Calculated properties

Zr5NbN6 in P-3m1, trigonal
functional: r2SCAN
density of states within about 0.4 eV of the Fermi level: 0.341 states/eV per atom

CuAlO2 in R3m, rhombohedral, at 1.5 GPa
functional: PBEsol
volume: 10.9 Å³/atom
experiment: CuAlO2 (R-3m) at ambient pressure: volume = 10.04 Å³/atom (diffraction)

HfTi2NbO8 in Imm2
functional: HSE06
calculated band gap: 0.00 eV

LaPbAlTiO6 in P42/mmc
functional: r2SCAN
hole mass (harmonic mean over directions): 0.895 m_e
energy relative to the F-43m order: 13.21 meV/atom

MgSiO3 in R3c, rhombohedral
functional: PBE
lowest optical phonon at the zone centre (negative if imaginary): 270.9 cm⁻¹
mean electronic relative permittivity: 3.365
long-wavelength refractive index (mean over directions): 1.835
birefringence (extraordinary less ordinary index): 0.010
experiment: MgSiO3 (Pbca): electronic permittivity = 2.76 (along a, 60 K, polarised infrared reflectance); MgSiO3 (clinoenstatite): refractive index = 1.654 (at 589 nm, single listed index); MgSiO3 (enstatite, Pbca): size of the birefringence = 0.01 (at 589 nm)

ordered ZnS0.5Se0.5 in P-4m2, tetragonal, ε_biax = +1.5% in the (001) plane
functional: CHGNet 0.3.0+D3(BJ) (machine-learned potential)
energy relative to the unstrained cell: 1.213 meV/atom
mean in-plane stress, positive in tension: 0.751 GPa

MgAl3 in Cmmm, +1.5% biaxial strain in the (001) plane
functional: PBEsol
density of states within about 0.2 eV of the Fermi level: 0.404 states/eV per atom
mean in-plane stress, positive in tension: 1.429 GPa

ordered Ba0.5Ca0.5F2 in P4/mmm, tetragonal
functional: PBE
static permittivity: 10.6

periclase (MgO)
functional: LDA
remark: without LO-TO splitting
top optical phonon: 412 cm-1
experiment: highest zone-centre phonon = 401 cm⁻¹ (rocksalt, powder, IR absorption)

Ni6As2P in P-6, hexagonal, ε_biax = +0.75% in the (0001) plane
functional: r²SCAN+rVV10
calculated band gap: 0.00 eV

Ba2ScBiO6 in P4/mmm, tetragonal
functional: PBE
density: 6.701 g/cm³
mean distance to the nearest neighbour: 2.271 Å
lattice constant a: 4.265 Å
lattice constant c: 8.509 Å
mean distance from the Bi site to its 6 nearest neighbours: 2.119 Å

Ca2Mn6As5 in I4/mmm
functional: PBE
volume: 17.1 Å³/atom

HgS in P63mc, hexagonal
functional: LDA
remark: without LO-TO splitting
top optical phonon: 296 cm-1
experiment: HgS (P3121): highest zone-centre phonon = 342 cm⁻¹ (Raman and infrared spectroscopy)

GeSi6C7 in R3m, rhombohedral
functional: optB88-vdW
energy of formation: 0.69 eV/atom

MgSn3O4 in P4mm, tetragonal
functional: optB88-vdW
hole mass (harmonic mean over directions): 1.130 m_e

RuCo3 in P-6m2, hexagonal
functional: PBE
net moment: 1.13 μB/atom

Al2PN in P-4m2
functional: PBE
density of states at the Fermi level: 0.088 states/eV per atom

RbGeBrI2 in Cm, monoclinic, ε_[001] = +2.4%, uniaxial
functional: PET-OMat-S (machine-learned potential)
lowest optical phonon at the zone centre (negative if imaginary): 10.17 cm⁻¹

RhCuAl3 in P-3m1
functional: SevenNet-l3i5 (machine-learned potential)
bulk modulus: 128 GPa

L12 PdCu3 in Pm-3m, cubic, starting from the Pm-3m structure
functional: LDA
remark: doubtful: it includes the strain energy of another functional's geometry
energy relative to the P4/mmm (form 1) structure: 4.82 meV/atom

Na6PtV2F18 in P1, triclinic
functional: PBE+U
energy of formation: -2.89 eV/atom

RbLuAg8Sb4 in C2/m, monoclinic
functional: r2SCAN
energy of formation: -0.17 eV/atom

ordered Ta0.5Nb0.5C in R-3m, rhombohedral, ε_[11-20] = +2%, uniaxial
functional: PET-OMat-S (machine-learned potential)
volume: 11.4 Å³/atom

ordered TiSi0.625Ge0.375 in Pm, monoclinic, ε_[010] = +3%, uniaxial
functional: PBE
longest distance from Ti to its first shell of neighbours: 3.085 Å
mean transverse strain: -1.523 %

ordered EuGa0.5Al1.5 in R-3m, rhombohedral
functional: LDA
largest spin moment on one atom: 6.677 μB

ordered ZrS0.5Se1.5, 2D form
functional: PBEsol
mean distance to the nearest neighbour: 2.598 Å
height between the outermost atoms: 3.366 Å
lattice constant a: 3.611 Å
lattice constant b: 6.252 Å
mean distance from the Zr site to its 6 nearest neighbours: 2.663 Å

ordered Mg0.5Zn0.5Cl2 in C2/m, monoclinic, +1.6% biaxial (100) strain at constant perpendicular cell length
functional: PBE+D3(BJ)
remark: without LO-TO splitting
top optical phonon: 312 cm-1

PtCoGeSi in Pm, monoclinic, ε_biax = -1.5% in the (100) plane
functional: PBE
density of states within about 0.2 eV of the Fermi level: 0.281 states/eV per atom

cubic KNbO3, ε_biax = -1% in the (001) plane
functional: HSE06@PBE
calculated band gap: 3.44 eV

IrCu in P-1, triclinic
functional: r2SCAN
density of states within about 0.2 eV of the Fermi level: 1.167 states/eV per atom

Sn2CSe6 in C222, orthorhombic, at 4.5 GPa
functional: PBEsol
lattice constant a: 5.749 Å
lattice constant b: 12.69 Å
lattice constant c: 7.095 Å
density: 4.640 g/cm³
mean distance to the nearest neighbour: 2.207 Å
shortest distance from Se to its first shell of neighbours: 1.951 Å

ordered Cd0.5Zn0.5S in P3m1, trigonal, ε_biax = +2% in the (0001) plane
functional: HSE06
calculated smallest direct gap: 2.550 eV